{"compound": "MgSc2V2Cd", "space_group": "Cmmm", "method": "PBE", "volume [Å³/atom]": 19.5}
{"compound": "chalcopyrite ZnSnAs2", "space_group": "I-42d", "method": "PBE+D3", "bulk modulus [GPa]": 60}
{"compound": "InScAs4N6", "space_group": "P3m1", "method": "MACE-MPA-0 (machine-learned potential)", "lowest optical phonon at the zone centre (negative if imaginary) [cm⁻¹]": -237.5}
{"compound": "rhombohedral ordered GaTe₀.₅Se₀.₅", "space_group": "R3m", "system": "(0001) in-plane biaxial strain of +2%, no out-of-plane cell relaxation", "experiment": "GaTe0.5Se0.5 (alloy, monoclinic, C2/m): band gap 1.8 eV (nanostructure, photoluminescence)", "method": "HSE06@PBE", "theoretical band gap [eV]": 0.28}
{"compound": "TaNSe", "space_group": "P21/c", "method": "LDA", "density [g/cm³]": 10.75, "mean distance to the nearest neighbour [Å]": 2.218, "lattice constant a [Å]": 5.318, "lattice constant b [Å]": 5.725, "lattice constant c [Å]": 5.609, "β of the conventional cell [°]": 97.46}
{"compound": "hexagonal KPbAs", "space_group": "P6₃/mmc", "method": "PBEsol", "density of states within about 0.2 eV of the Fermi level [states/eV per atom]": 0.579}
{"compound": "rhombohedral Bi₂Te₃", "space_group": "R-3m", "system": "(0001) in-plane biaxial strain of -2.25%, no out-of-plane cell relaxation", "experiment": "unstrained Bi2Te3 (R-3m): hole mass 0.2 m_e (300 K)", "method": "LDA", "remark": "doubtful: the gap is so narrow that the bands may be inverted", "hole mass (harmonic mean over directions) [m_e]": 0.041}
{"compound": "trigonal MoAlGe", "space_group": "P3₂12", "method": "PBEsol", "density of states within about 0.2 eV of the Fermi level [states/eV per atom]": 0.577}